{"formula": "Au₂V₅Zr", "sg": "P4̄m2, tetragonal", "xc": "PET-OMat-S (machine-learned potential)", "atomic volume [Å^3/atom]": 15.6}
{"formula": "LaGe", "sg": "P2₁/m, monoclinic", "xc": "DFT (PBEsol)", "atomic volume [Å^3/atom]": 26.0, "experiment": "LaGe (Cmcm): volume 26.46 Å³/atom (diffraction)"}
{"formula": "InPd₃Pt₄", "sg": "I4/mmm, tetragonal", "xc": "hybrid DFT (HSE06)", "atomic volume [Å^3/atom]": 15.5}
{"formula": "GeHfO₃", "sg": "P2₁/m, monoclinic", "xc": "PET-OMat-S (machine-learned potential)", "atomic volume [Å^3/atom]": 13.8}